DFT results

Formula; Symmetry; Case; Functional; Result; experiment
Ga2In2AsSb3; Pm; -3% biaxial strain in the (100) plane; optB88-vdW; atomic volume 30 Å³/atom; -
TlGaS2; P-6m2; -; PBE+D3(BJ); "mass density 5.751 g/cm³; average distance from each atom to its closest neighbor 2.483 Å; lattice constant a 3.780 Å; unit-cell parameter c 15.78 Å; average distance from the Tl site to its 4 nearest neighbors 2.635 Å"; TlGaS2 (C2/c): density = 5.72 g/cm³ (single crystal, 293 K)
AlC2GaTi6; P4/mmm; -; DFT-PBE; density of states within about 0.2 eV of the Fermi energy 0.608 states/eV per atom; -
HfTiTaN3; P3m1; -; PET-OMAD-S (machine-learned potential); bulk modulus K 281 GPa; -
CoCuNb6; Pm-3; -0.8% uniaxial strain along [001]; revTPSS; computed electronic band gap 0.0 eV; -
CaH2O2; -; atomically thin sheet, -3% biaxial strain in its plane; DFT-PBE; electron affinity χ 1.2 eV; -
CoIn3; P42/mnm; +1.5% biaxial strain in the (001) plane, other dimensions held; AM05; density of states within about 0.4 eV of the Fermi energy 0.471 states/eV per atom; -
ordered In0.2Ga0.8N; R3m; -; DFT (r2SCAN); computed smallest valence-to-conduction band gap at the same k-point 0.855 eV; In0.2Ga0.8N (alloy, P63mc): band gap = 2.66 eV (film, 45 nm, band-edge photoluminescence peak)